compound	space group	case	functional	result	observed
CoVSi	F-43m	+3% [001] uniaxial strain	PBE	crystal density 5.692 g/cm3; mean NN distance 2.356 angstrom; shortest Co–neighbor distance in the first coordination shell 2.356 angstrom; maximum first-shell bond length around cobalt 2.356 angstrom; average Poisson strain -0.836 %	-
Cd2MgO3	P3m1	-	PBE	crystal density 5.330 g/cm3; mean NN distance 2.105 angstrom; lattice parameter a 3.515 angstrom; cell parameter along the c axis 17.31 angstrom; Cd-site bond length averaged over the 4 nearest neighbours 2.208 angstrom	-
Ni4Co2PtMn	Pmm2	-	PBEsol	crystal density 11.18 g/cm3; mean NN distance 2.478 angstrom; lattice parameter a 3.530 angstrom; lattice parameter b 3.549 angstrom; cell parameter along the c axis 7.145 angstrom; Pt-site bond length averaged over the 12 nearest neighbours 2.535 angstrom	-
MnNi3N	P4/mmm	-	PBEsol	crystal density 7.995 g/cm3; mean NN distance 2.003 angstrom; lattice parameter a 3.692 angstrom; cell parameter along the c axis 3.734 angstrom; Ni-site bond distance averaged over the first neighbor shell 2.427 angstrom	-
CuAl2-type Ta2Ni	I4/mcm	-	PBE	crystal density 14.79 g/cm3; mean NN distance 2.572 angstrom; lattice parameter a 6.232 angstrom; cell parameter along the c axis 4.863 angstrom; Ni-site bond length averaged over the 10 nearest neighbours 2.600 angstrom	a = 6.216, c = 4.872 Å (diffraction)
AlInIr4B4	C2/m	-	PBEsol	crystal density 13.46 g/cm3; mean NN distance 2.243 angstrom; lattice parameter a 12.72 angstrom; lattice parameter b 2.923 angstrom; cell parameter along the c axis 6.553 angstrom; conventional-cell β 105.1 deg	-
Sn2Cu3Ni3	R3m	-	PBEsol	crystal density 9.595 g/cm3; mean NN distance 2.557 angstrom; lattice parameter a 4.192 angstrom; cell parameter along the c axis 20.60 angstrom; Ni-site bond length averaged over the 14 nearest neighbours 2.739 angstrom	-
MoZrCS	P-6m2	P-6m2 site ordering, fraction of unlike pairs = 0%	PBEsol	crystal density 6.909 g/cm3; mean NN distance 2.320 angstrom; lattice parameter a 3.348 angstrom; cell parameter along the c axis 22.90 angstrom	-
Al2PdLi	Fm-3m	-	PBEsol	crystal density 5.026 g/cm3; mean NN distance 2.618 angstrom; lattice parameter a 6.047 angstrom; Pd-site bond length averaged over the 8 nearest neighbours 2.618 angstrom	a = 6.046 Å (diffraction)
CaNa	P4/mmm	-	PBEsol	crystal density 1.372 g/cm3; mean NN distance 3.750 angstrom; lattice parameter a 3.843 angstrom; cell parameter along the c axis 5.167 angstrom; Na-site bond length averaged over the 12 nearest neighbours 3.781 angstrom	-
Zr2PbBaO6	Cm	-	LDA	crystal density 7.268 g/cm3; mean NN distance 2.139 angstrom; lattice parameter a 5.904 angstrom; lattice parameter b 5.838 angstrom; cell parameter along the c axis 8.259 angstrom; conventional-cell β 90.12 deg	-
BiSbSe3	C2	-	PBE	crystal density 6.147 g/cm3; mean NN distance 2.697 angstrom; lattice parameter a 10.79 angstrom; lattice parameter b 8.084 angstrom; cell parameter along the c axis 7.287 angstrom; conventional-cell β 105.1 deg	-